Simulation summary

When triclinic Al2O11Sn4 (space group P-1) is calculated with DD-RSH-CAM with spin-orbit coupling, the calculated band gap is 5.4 eV.
When tetragonal Ga2GeN4Zn (space group I-42m) is calculated with DD-r2SCANH with spin-orbit coupling, the calculated band gap is 3.4 eV. In experiments on Ga2GeN4Zn (alloy, P63mc), the band gap is 3.02 eV.
We ran r2SCANh on HgCdTeSe (space group R3m) and found that its calculated band gap is 0.5 eV.
We ran hybrid DFT (HSE06) on trigonal AgBr6K2Rh (space group P-3m1) and found that its calculated band gap is 2.3 eV.
We ran HSE06+D3 on CuZn2InSe4 (space group I-42m) and found that its calculated band gap is 1.6 eV.
When Tl2MnCl4 (space group I4/mmm) is calculated with hybrid DFT (HSE06), the calculated band gap is 4.4 eV.
When orthorhombic Te5Ti (space group Cmcm) is calculated with rev-vdW-DF2, the calculated band gap is 0.0 eV.
When tetragonal AgScTe2 (space group P-421m) is calculated with DFT (r2SCAN), the calculated band gap is 0.6 eV.
We ran hybrid DFT (HSE06) on tetragonal CdLiRbSe2 (space group I-4m2) and found that its calculated band gap is 2.5 eV.
We ran hybrid DFT (HSE06) on orthorhombic BO3Y (space group Cmcm) and found that its calculated band gap is 7.1 eV.
When MgHgTe2 (space group R3m) is calculated with G0W0 with spin-orbit coupling, the calculated band gap is 0.9 eV.
When monoclinic In3Na2Zn (space group Cm) is calculated with DFT (r2SCAN), the calculated band gap is 0.0 eV.
We ran hybrid DFT (HSE06) on orthorhombic BLiS3Sr (space group Pnma) and found that its calculated band gap is 3.4 eV.
When Ca3MoO6 (space group P21/c) is calculated with HSEsol, the calculated band gap is 3.9 eV.
When tetragonal O4WZr (space group I41/amd) is calculated with DFT (r2SCAN), the calculated band gap is 1.5 eV.
We ran GW (G0W0 from r2SCAN) on CaO3Si-walstromite and found that its calculated band gap is 8.0 eV.